Calculated properties

Q: What does PBEsol give for Ru5Pt (Pmmn)?
A: The electronic DOS in a window of about ±0.4 eV centered on the Fermi energy is 0.925 states/eV per atom, the arithmetic mean of the Voigt and Reuss shear moduli is 178.0 GPa, the VRH-averaged elastic modulus E is 454.5 GPa, the Poisson's ratio (Hill) is 0.277, the isotropic aggregate V_P is 6.357 km s⁻¹ and the speed of sound (shear waves, polycrystal) is 3.531 km s⁻¹.

Task: estimate the PBEsol result for a (100)-oriented AlGa2NP2 surface (Imm2) (7.2 Å film).
Answer: E_surf 0.93 J/m^2

Task: estimate the PBE result for In3Al3P4As2 (Cm).
Answer: directionally averaged hole effective mass (harmonic mean) 0.233 m₀ and mixing energy relative to In3P2As and Al3P2As in the Cm structure 20.83 meV/atom

Task: estimate the PBEsol result for anti-NiAs-type niobium nitride.
Answer: E_form -1.37 eV per atom
Measurements on NbN (phase not stated) find a formation enthalpy of -56.2 kcal/mol (298 K).

Q: What does PBE give for Cd2MgSeTe2 (P3m1)?
A: The E_form is -0.68 eV per atom.

Q: What does HSE06 give for Bi3Pt2P (P2_1)?
A: The computed band gap is 0.00 eV.

Q: What does LAK give for cubic RbMgF3?
A: The V/N is 13.3 Å^3/atom.

Task: estimate the PBEsol result for a (001)-oriented rocksalt strontium sulfide surface (Fm-3m) (11.8 Å film).
Answer: CBM depth below vacuum 2.25 eV

Q: What does PBE give for a Cd_Li center in ilmenite-type lithium niobate (1 in 8)?
A: The length of lattice vector a is 5.276 Å, the unit-cell edge length c is 14.63 Å, the ⟨d_NN⟩ (dopant site, 6-fold coordination) is 2.314 Å and the lattice volume change on a per-atom basis is 2.625 %.

Q: What does PBEsol give for the (11-20) surface of CoCu (P-6m2) (4.9 Å film)?
A: The electronic DOS in a window of about ±0.2 eV centered on the Fermi energy is 1.100 states/eV per atom, the spin polarisation in the vicinity of the Fermi level is -69.96 % and the highest spin moment of any atom is 1.791 μ_B.

Task: estimate the MACE-MPA-0 (machine-learned potential) result for YAuH2O4 (Pm).
Answer: highest zone-center phonon frequency of the computed cell 2568 cm-1

Q: What does PBEsol give for SnSSe (P1)?
A: The ρ_calc is 4.384 g/cm³, the ⟨d_NN⟩ is 2.460 Å, the length of lattice vector a is 6.567 Å, the lattice parameter b is 6.646 Å and the Sn–neighbour distance averaged over the 4 closest atoms is 2.482 Å.

Q: What does r2SCAN give for a (010) film of Sc2Pt3Si2 (about 13 Å thick)?
A: The electronic DOS in a window of about ±0.2 eV centered on the Fermi energy is 0.374 states/eV per atom.

Task: estimate the LDA result for the (11-20) surface of VBGe2 (P3m1) (3.6 Å film).
Answer: work function 5.07 eV

Task: estimate the PBEsol result for a (100) thin film of FeCeSi (about 8 Å thick (on the ordered crystal's own axes)).
Answer: work function 3.31 eV

Task: estimate the PBEsol result for a (001)-oriented Al12W surface (Im-3) (3.8 Å film).
Answer: electronic DOS in a window of about ±0.2 eV centered on the Fermi energy 0.567 states/eV per atom

Q: What does PBEsol give for a (100) thin film of PbSnBa2O6 (about 9 Å thick, with Se for the outermost O)?
A: The ⟨d_NN⟩ is 2.253 Å, the geometric thickness (center to center of the outermost atoms) is 10.06 Å and the distance from a substituted site to the nearest host atom in the film is 2.477 Å.

Q: What does PBEsol give for PbSiC2 (R3m)?
A: The length of lattice vector a is 3.388 Å, the unit-cell edge length c is 16.85 Å, the ρ_calc is 7.710 g/cm³, the ⟨d_NN⟩ is 1.970 Å and the shortest nearest-neighbor distance is 1.840 Å.

Q: What does AM05 give for a (11-20)-oriented Hg2Cd2SeTe3 surface (P3m1) (9.1 Å film)?
A: The ionisation energy is 5.31 eV.

Q: What does LDA give for a (001)-oriented B1 zirconium nitride surface (6.8 Å film)?
A: The electronic DOS in a window of about ±0.2 eV centered on the Fermi energy is 0.331 states/eV per atom.

Task: estimate the PET-OMAD-S+D3(BJ) (machine-learned potential) result for YSc2GaN4 (R3m).
Answer: V/N 11.2 Å^3/atom

Task: estimate the r2SCAN result for Ti2Hf3Ta3Si8 (Pmm2) (remark: doubtful: it includes the strain energy of another functional's geometry).
Answer: E_form -0.37 eV per atom

Task: estimate the r2SCAN result for a (010)-oriented NbTaHfC3 surface (Imm2) (4.5 Å film).
Answer: E_surf 1.88 J/m^2

Q: What does HSE06@PBE give for a neutral Al_Y center (site 1 of 2) in yttrium orthoaluminate (R3) (40-atom cell)?
A: The computed largest E_g near the Fermi energy is 5.584 eV and the computed HOMO-LUMO gap is 5.584 eV.

Q: What does PET-MAD-S 1.6 (machine-learned potential) give for ordered HgSe0.5Te0.5 (P3m1)?
A: The V/N is 32.7 Å^3/atom.

Q: What does r²SCAN+D3(BJ) give for an atomically thin sheet of ordered Hf0.75Ti0.25S2 (P2/m) (1 layer)?
A: The CBM depth below vacuum is 5.47 eV.

Q: What does LDA give for a sheet of BiSb3Te6 (Pm) (1 layer)?
A: The computed E_g^dir is 0.894 eV.
As measured, bulk BiSb3Te6 (alloy, R-3m) has a band gap of 0.17 eV (FTIR absorption edge).

Task: estimate the PBEsol result for Ir2MoZrSi2 (Pmc2_1).
Answer: electronic DOS in a window of about ±0.4 eV centered on the Fermi energy 0.499 states/eV per atom, arithmetic mean of the Voigt and Reuss shear moduli 116.0 GPa, VRH-averaged elastic modulus E 301.4 GPa, Poisson's ratio (Hill) 0.299, isotropic aggregate V_P 5.882 km s⁻¹ and speed of sound (shear waves, polycrystal) 3.148 km s⁻¹

Q: What does PBEsol give for GaAlZrHf5N2 (Cm)?
A: The computed band gap is 0.00 eV.

Task: estimate the r2SCAN result for a (001)-oriented β-tin silicon surface (I4_1/amd) (4.6 Å film) (remark: doubtful: it includes the strain energy of another functional's geometry).
Answer: E_surf 0.91 J/m^2
In experiments on Si (Fd-3m), the surface energy is 1.24 J/m² (single crystal, solid-vapour).

Q: What does PET-OMat-S (machine-learned potential) give for a neutral Al_Ga center (site 2 of 3) in ordered Ga0.5Al0.5N (P3m1) (48-atom cell, from the pure elements)?
A: The energy of formation is -1.88 eV.

Q: What does PBEsol give for a (110)-oriented PbAuY surface (F-43m) (14.3 Å film)?
A: The ⟨d_NN⟩ is 2.884 Å, the slab thickness between the outermost nuclei is 12.55 Å and the shortest nearest-neighbor distance is 2.784 Å.